Calculated properties

Within HSE06, cubic Hf3Ni3Sb4 (space group I-43d) is found to have a theoretical direct band gap of 0.98 eV. double perovskite Ba2O6SbSc was studied in HSE06, where its theoretical direct band gap equals 5.37 eV. Experimentally, it has a band gap of 4.2 eV (powder, diffuse reflectance). Within HSE06, cryolite-type sodium hexafluorochromate(III) is found to have a theoretical direct band gap of 6.01 eV. Within HSE06, monoclinic ordered Sr0.2Ca0.8O (space group C2/m) is found to have a theoretical direct band gap of 5.48 eV, a theoretical band gap including spin-orbit coupling of 5.15 eV, a mass density of 3.76 g/cm^3 and an energy above the lowest-energy combination of other phases of 19 meV per atom. Within HSE06, MgZn4Se5 (space group P3m1) is found to have a theoretical direct band gap of 2.57 eV. AgZn2AlS4 (space group I-4) was studied in HSE06, where its theoretical direct band gap equals 2.96 eV. Ca3ZnO4 (space group Cm) was studied in HSE06, where its theoretical direct band gap equals 3.78 eV, its mass density equals 3.38 g/cm^3 and its energy above the lowest-energy combination of other phases equals 130 meV per atom. Within HSE06, Zn5SeS4 (space group I-4m2) is found to have a theoretical direct band gap of 2.96 eV, a mass density of 4.31 g/cm^3 and an energy above the lowest-energy combination of other phases of 6 meV per atom. orthorhombic FeGd3O6 (space group Cmc21) was studied in HSE06, where its theoretical direct band gap equals 4.48 eV. Within HSE06+D3, monoclinic Cu2MgS2Se2Si (space group C2) is found to have a theoretical direct band gap of 2.68 eV, a mass density of 4.26 g/cm^3 and an energy above the lowest-energy combination of other phases of 17 meV per atom. Within r²SCAN, monoclinic InNb3O9 (space group Cc) is found to have a theoretical direct band gap of 2.81 eV. monoclinic IrO4Sr (space group C2/c) was studied in HSE06, where its theoretical direct band gap equals 1.92 eV and its theoretical band gap including spin-orbit coupling equals 1.88 eV. Within r2SCAN+rVV10, orthorhombic AsS6Sb3 (space group Pmn21) is found to have a theoretical direct band gap of 1.19 eV. monoclinic As3Be2PSi2 (space group C2) was studied in r²SCAN, where its theoretical direct band gap equals 1.34 eV. Within HSE06, orthorhombic AsAuS (space group Pca21) is found to have a theoretical direct band gap of 1.24 eV. monoclinic B3Li3O9Sb2 (space group P21/c) was studied in r2SCANh, where its theoretical direct band gap equals 4.65 eV, its theoretical band gap including spin-orbit coupling equals 4.49 eV, its mass density equals 3.87 g/cm^3 and its energy above the lowest-energy combination of other phases equals 117 meV per atom.